Calculated properties

trigonal intermetallic Pt3Pd2Zn4 (11-20) surface (space group #164), film thickness 8.5 Å by HISS => work function 4.9 eV
monoclinic intermetallic BaSr4Ca8 (1 0 0) surface (space group #12), film thickness 12.6 Å by PBEsol => work function 2.7 eV
D024 TiPt3 (0001) surface (space group #194), film thickness 6.7 Å by r2SCAN+D3(BJ)-ATM+SOC => work function 5.2 eV [experiment: TiPt3 (Pm-3m): work function 5.02 eV (single crystal, (111) face, ultraviolet photoelectron spectroscopy)]
Au3AgSn2 (space group Cmcm), (100) surface, 12.0 Å film by PBEsol => work function 4.2 eV